Simulation summary

HfPdMnGa (space group #216) | hybrid DFT (HSE06) | formation energy -0.15 eV/atom
Mn2Co4AlSn (space group #166), on the lattice of Mn2Co4AlGe | PET-OMat-S (machine-learned potential) | elastic constant C44 99.29 GPa | Poisson's ratio (Hill average) 0.296 | longitudinal speed of sound in a polycrystal 6.666 km/s | transverse speed of sound in a polycrystal 3.588 km/s | elastic Debye temperature 526.2 K
RbSbTe2 (space group #160) | rMGGAC | hole mass (harmonic mean over directions) 0.933 m_e
Zn6NPBi2 (space group #225) | DFT (r2SCAN) (remark: doubtful) | density of states within about 0.2 eV of the Fermi level 0.346 states/eV per atom
MnGa2Se4 (space group #82), +0.5% uniaxial strain along [001] | TPSS | volume 25.4 Å³/atom; vs experimental value: unstrained MnGa2Se4 (I-4): volume = 24.76 Å³/atom (diffraction)
ScMnGe (space group P4/nmm) | HISS | density of states within about 0.2 eV of the Fermi level 0.256 states/eV per atom | spin polarisation near the Fermi level -58.99 % | largest spin moment on one atom 4.279 μB | energy relative to the P-62m structure 1.22 meV/atom
MgGaSiN3 (space group #9), +1% biaxial strain in the (001) plane | mTASK | calculated band gap 5.01 eV
Ga4Al3As7 (space group #5), C2 order with 48% unlike pairs | DFT (LDA) | formation energy -0.40 eV/atom
Pb3CdSe4 (space group #123), -1% biaxial strain in the (100) plane | r2SCAN-L | energy relative to the unstrained cell 1.557 meV/atom | mean in-plane stress, positive in tension -0.971 GPa
RhIn (space group #12) | WC | reflectance at 589 nm 50.83 % | refractive index at 589 nm 2.418 | extinction coefficient at 589 nm 2.826 | refractive index at 193 nm 1.656 | extinction coefficient at 193 nm 2.190
CS2 (space group P42/mnm), at 0.5 GPa | r2SCAN+rVV10 | lattice constant a 5.094 Å | lattice constant c 5.710 Å | density 1.707 g/cm³ | mean distance to the nearest neighbour 1.551 Å | shortest distance from C to its first shell of neighbours 1.551 Å | longest distance from C to its first shell of neighbours 1.551 Å; vs experimental value: CS2 (Cmce) at ambient pressure: density = 1.554 g/cm³
Sn3S2SeTe3 (space group #146) | rev-vdW-DF2 | volume 27.8 Å³/atom